Fe2CoPd (P4/mmm) was studied in DFT (r2SCAN), where its magnetic moment equals 2.0 μB per atom.
Within DFT (r2SCAN), rock-salt LaSb (Fm-3m) is found to have a volume per atom of 35 A^3/atom. In experiments on LaSb (Fm-3m), the volume is 34.17 Å³/atom (diffraction).
OsRuAl4 (C2/m) (+1.2% shear deformation between [010] and [100]) was studied in PET-MAD-S 1.6 (machine-learned potential), where its lowest ω_opt(Γ) (< 0 if imaginary) equals 126.0 cm-1.
In3GaSe3S (P3m1) ((0001) biaxial strain, ε = +0.5%) was studied in PBE+D3(BJ), where its cell length a equals 3.947 Å, its unit cell dimension c equals 16.25 Å, its ρ equals 5.176 g/cc, its nearest-neighbor distance averaged over all atoms equals 2.591 Å, its smallest first-neighbour distance of indium equals 2.550 Å and its distance from indium to the furthest atom in its first coordination sphere equals 2.787 Å.